DFT results

Measurements on GaP (F-43m) find a bulk modulus of 88.7 GPa. Within PBEsol, GaP in P6̄m2, No. 187 is found to have a bulk modulus B of 85 GPa.
Within PET-OMat-S (machine-learned potential), NbSi₄C₅ in R3m, No. 160 is found to have a bulk modulus B of 197 GPa.
In experiments on Se (P3221), the bulk modulus is 9.1 GPa (hexagonal, 298 K). trigonal Se in P3221 was studied in r2SCAN (remark: doubtful: it relaxed to a cell whose proportions differ from the given one's by over 8%), where its bulk modulus B equals 14 GPa.
Al₂SeS in P6̄m2, No. 187 was studied in PBE+D3(BJ), where its bulk modulus B equals 34 GPa.
AlYN₂ in P3m1, No. 156 was studied in PBEsol, where its bulk modulus B equals 138 GPa.
LiRhAl2 in Fm-3m was studied in PBEsol, where its bulk modulus B equals 129 GPa.
Within PBE, TiHfC₂ in P4/mmm, No. 123 is found to have a bulk modulus B of 248 GPa.
SiGe₃ in P4̄m2, No. 115 was studied in r2SCAN+rVV10, where its bulk modulus B equals 80 GPa.
Within PET-OMat-S (machine-learned potential), Co₂MnGe in Fm3̄m, No. 225 is found to have a bulk modulus B of 201 GPa.
MnCsF₃ in Pm3̄m, No. 221 (using the RbMnF₃ cell parameters) was studied in PET-OMat-S (machine-learned potential), where its bulk modulus B equals 77 GPa.
Within PBEsol, In₃GaCdZnO₈ in R3m, No. 160 is found to have a bulk modulus B of 149 GPa.
Within PBE, BeCdZnS3 in P3m1 is found to have a bulk modulus B of 66 GPa.
Experimentally, Si (Ia-3) has a bulk modulus of 117 GPa (Si-III (bc8), pressure derivative fixed at 5, compression). Within PW91, Si-III is found to have a bulk modulus B of 83 GPa.
When GaAs (zincblende, F-43m) is measured, the bulk modulus is 74.8 GPa. Within GFN1-xTB (tight binding), rock-salt GaAs in Fm3̄m, No. 225 is found to have a bulk modulus B of 68 GPa.
VTiGe₂ in Pmmm, No. 47 was studied in PET-MAD-S 1.6 (machine-learned potential), where its bulk modulus B equals 128 GPa.
Al₃GaPd₂ in Fmm2, No. 42 was studied in PET-OMat-S (machine-learned potential), where its bulk modulus B equals 97 GPa.
In experiments on Co (Fm-3m), the bulk modulus is 182 GPa (300 K). Within PBE, Co in Fm3̄m, No. 225 is found to have a bulk modulus B of 211 GPa.
When WO3 (P21/c) is measured, the bulk modulus is 27 GPa. tetragonal WO₃ in P4/nmm, No. 129 was studied in PBEsol, where its bulk modulus B equals 188 GPa.
Experiment gives GeTe (R3m) a bulk modulus of 36.7 GPa (resonant ultrasound spectroscopy at room temperature). cubic GeTe in Fm-3m was studied in PBE, where its bulk modulus B equals 50 GPa.
Within r2SCAN, HgMgTe2 in R3m is found to have a bulk modulus B of 39 GPa.
Within PET-OMat-S (machine-learned potential), WSr₂O₄ in I4/mmm, No. 139 is found to have a bulk modulus B of 117 GPa.
Within PBEsol, GaInNSb in Pmm2, No. 25 is found to have a bulk modulus B of 72 GPa.
Within PBEsol, cubic Cu₂S (remark: doubtful) is found to have a bulk modulus B of 113 GPa.
B₂NP in R3m, No. 160 was studied in PBE, where its bulk modulus B equals 213 GPa.